[r²SCAN+rVV10] Tl2HgSnTe4 (I-42m): formation energy from the elements = -0.29 eV per atom
[hybrid DFT (HSE06)] Bi3O3SCl (P4/nmm): computed smallest valence-to-conduction band separation at the same k-point = 2.12 eV
[HSEsol] GeTe2 (Pna21): computed band-gap energy = 0.74 eV; vs expt.: GeTe2 (amorphous): optical gap = 0.85 eV (film, as-deposited by vacuum evaporation, Tauc plot)
[DFT (r2SCAN)] Ni2MnO4 (Imma): magnetization M = 0.43 Bohr magnetons per atom
[DFT (r2SCAN)] BaCuSeF (P4/nmm): clamped-ion permittivity ε∞ computed with the r2SCAN functional = 5.45
[r²SCAN+rVV10] Tl2Ag2TeS (Pmn21): modulus of rigidity (G) = 12 GPa, Young modulus = 34 GPa
[DFT (r2SCAN)] CaGdTi3N5 (R3m) (remark: the magnetic order is undecided): magnetization M = 0.69 Bohr magnetons per atom
[DFT (r2SCAN)] KCu3O4 (Cmmm): average volume per atom = 14.6 Å³/atom
[hybrid DFT (HSE06)] TlCuAu2S2 (C2/m): formation energy from the elements = -0.26 eV per atom
[DFT (r2SCAN)] LiReN2 (P63/mmc): mass density = 10.03 g cm⁻³, energy relative to competing phases = -239 meV/atom, atomisation energy per atom = 5.30 eV per atom
[DFT (PBE)] FeZrOF5 (Cmcm): maximum local magnetic moment = 3.23 μ_B, saturation magnetisation μ_0M_s = 0.00 T, lowest energy among non-FM spin configurations, referenced to FM = -491 meV per magnetic atom
[DFT (r2SCAN)] ScNi2Zn (Fm-3m): modulus of rigidity (G) = 30 GPa, Young modulus = 83 GPa
[hybrid DFT (HSE06)] perovskite KZnF3 (Pm-3m): computed band-gap energy = 6.36 eV
[DFT (r2SCAN)] KNa2TlBr4 (Imma): average volume per atom = 32.2 Å³/atom
[PBE+U] MnCrVO5 (C2/c): magnetization M = 0.25 Bohr magnetons per atom
[DFT (r2SCAN)] Ti2CoNi (P4/mmm): average volume per atom = 13.4 Å³/atom
[DFT (r2SCAN)] Sr3Mn2Sb2Te2 (R-3m): mass density = 4.96 g cm⁻³, energy relative to competing phases = 6 meV/atom, atomisation energy per atom = 3.66 eV per atom
[DFT (r2SCAN)] TiCoBe2 (F-43m): maximum local magnetic moment = 1.14 μ_B, saturation magnetisation μ_0M_s = 0.00 T, Fermi-level spin polarization magnitude = 0.0 %, lowest energy among non-FM spin configurations, referenced to FM = -30 meV per magnetic atom
[optB86b-vdW] CsSnSb (P63mc): mass density = 5.05 g cm⁻³, energy relative to competing phases = -31 meV/atom
[r²SCAN+D4] silver bismuth selenide (Pnma): computed band-gap energy = 1.02 eV; vs expt.: AgBiSe2 (P-3m1): band gap = 0.6 eV (at an unstated temperature)
[DFT (r2SCAN)] TiTa3B2N2 (Amm2): mass density = 12.42 g cm⁻³, energy relative to competing phases = 110 meV/atom, atomisation energy per atom = 7.47 eV per atom, density of states at the Fermi level = 0.31 per eV per atom
[hybrid DFT (HSE06)] gallium monoiodide (Fm-3m): computed smallest valence-to-conduction band separation at the same k-point = 1.93 eV
[hybrid DFT (HSE06)] VFeCoSi (F-43m): computed band-gap energy = 0.00 eV
[G0W0@r²SCAN (with r²SCAN's spin-orbit coupling added)] PbBrCl (Pnma): minimum vertical band gap from one-shot GW with spin-orbit coupling = 4.60 eV, computed difference between the direct and fundamental band gaps (G0W0+SOC) = 0.20 eV